At the HSE06@PBE level, a (001) film of CsI (about 12 Å thick, with Ag for the outermost Cs) shows an electron affinity of 5.3 eV. According to rSCAN, a sheet of CuLiBr2 (P-4m2, No. 115) (2-layer stack) has an electron affinity of 3.1 eV. According to HSE06@PBE, a sheet of alpha-GeSe (Pnma) (1 layer) has an electron affinity of 3.1 eV. Experiment gives GeSe (Pnma) an electron affinity of 4.27 eV (ionisation energy less the band gap). At the GGA-PBE level, a (11-20)-oriented AlGaAsSb surface (P3m1, No. 156) (4.1 Å thick layer) shows an electron affinity of 3.7 eV. According to PBEsol+D3(BJ), a sheet of Sn3S5Se (R3, No. 146) (1 ML) (remark: doubtful) has an electron affinity of 5.3 eV. At the r²SCAN level, the (100) surface of In2GaNAs2 (Imm2) (7.8 Å film) shows an electron affinity of 4.2 eV. At the GGA-PBE level, a sheet of Sb2STe2 (remark: doubtful) shows an electron affinity of 4.8 eV. According to LDA, the (100) surface of AgCuAs2S2 (Pmn21) (5.8 Å film) has an electron affinity of 4.2 eV. According to r²SCAN, a (100)-oriented Al4YN5 surface (C2/m, No. 12) (17.4 Å thick layer) has an electron affinity of 5.0 eV. At the LDA level, a sheet of HfZrSe4 (C2/m) (1 layer) shows an electron affinity of 5.4 eV. According to GGA-PBEsol, the (010) surface of RbKCu2O4 (Amm2) (4.7 Å film) has an electron affinity of 2.2 eV. At the HSE06@PBE level, a (110)-oriented Ca3BN3 surface (P4/mmm, No. 123) (10.0 Å thick layer) shows an electron affinity of 1.7 eV. At the GGA-PBEsol level, a (10-11)-oriented titanium dioxide surface (P6222, No. 180) (7.8 Å thick layer) shows an electron affinity of 4.5 eV. Experiment gives TiO2 (phase not stated) an electron affinity of 4.1 eV. According to GGA-PBEsol, a sheet of boron nitride (P-6m2, No. 187) (1 ML) has an electron affinity of 1.3 eV. As measured, BN (cubic, F-43m) has an electron affinity of -0.3 eV. At the rev-vdW-DF2 level, a sheet of 2H-WSSe (P63mc) (2 layers) (remark: doubtful) shows an electron affinity of 3.6 eV. At the PBE+D3(BJ) level, a sheet of ε-gallium telluride (3-layer stack) shows an electron affinity of 4.1 eV.